Calculated properties

With DFT (r2SCAN), we obtain for SnClF (space group Pnma) a cell volume per atom of 23.4 A^3/atom. Experiment gives it a volume of 22.59 Å³/atom (diffraction). Calculations on triclinic H30Si14C6O25 (space group P1) with r²SCAN+rVV10 (remark: without LO-TO splitting) yield a top zone-centre optical mode of 3150 cm-1. Calculations on SeO2 (space group P42/mbc) with diffusion Monte Carlo on cohesion (with LDA's fixed nodes) yield a diffusion Monte Carlo cohesive energy of 3.32 eV/atom. Calculations on rhombohedral GdLuFe4 intermetallic (space group R-3m) with the Hubbard-I limit (on PBEsol, with multiplets scaled to measurement) yield a valency of the f-element ion within the Hubbard-I approximation of 3 and a valence-band-to-f charge-transfer energy in the Hubbard-I approximation of 5.3 eV. Calculations on hexagonal CaNi4B (calcium nickel boride) (space group P6/mmm) with DFT (r2SCAN) yield a shear modulus μ of 66 GPa and a Young's modulus E of 173 GPa. Calculations on tetragonal LuCo5Pd4 intermetallic (space group I4/mmm) with DFT (r2SCAN) (remark: the magnetic order is undecided) yield a magnetization M of 1.02 Bohr magnetons per atom. With DFT (PBE), we obtain for hexagonal VPt3 intermetallic (space group P63/mmc) a magnetization M of 0.00 Bohr magnetons per atom. Experimentally, VPt3 (Cu3Au type, Pm-3m) has a saturation moment per atom of 0.0253 μB (atomically ordered). Calculations on Rb2CoO3 (space group Cmcm) with r²SCAN+U yield a ρ of 3.87 g cm⁻³. Calculations on tetragonal La2GdO4Br (space group P4/mmm) with r²SCAN+rVV10 yield a ρ of 6.40 g cm⁻³ and an energy of cohesion of 6.73 eV/atom. Calculations on scheelite-type thallium perrhenate with DFT (PBE) yield a calculated minimum direct band gap of 3.51 eV. Calculations on perovskite LiEuH3 with r²SCAN+rVV10 yield a magnetization M of 1.40 Bohr magnetons per atom. With DFT (r2SCAN), we obtain for orthorhombic Na4Ti3O8 (sodium titanium oxide) (space group F222) a magnetization M of 0.00 Bohr magnetons per atom.